Benchmark for Sm2O2Te (I4/mmm)

### Lattice constant a
| source | value | notes |
|---|---|---|
| DFT-PBEsol | 3.951 Å | calculated |
| expt. | 3.998 Å | X-ray diffraction |

### Volume
| source | value | notes |
|---|---|---|
| DFT-r2SCAN | 20.5 Å³/atom | calculated |
| DFT-PBE | 20.72 Å³/atom | calculated |
| DFT-PBEsol | 19.76 Å³/atom | calculated |
| r2SCAN+rVV10 | 20.13 Å³/atom | calculated |
| PET-OMat-S (machine-learned potential) | 20.63 Å³/atom | calculated |
| HSE06+D3 | 19.47 Å³/atom | calculated |
| expt. | 20.23 Å³/atom | diffraction |

### Lattice constant c
| source | value | notes |
|---|---|---|
| DFT-PBEsol | 12.66 Å | calculated |
| expt. | 12.655 Å | X-ray diffraction |
| expt. | 12.607 Å | powder X-ray diffraction |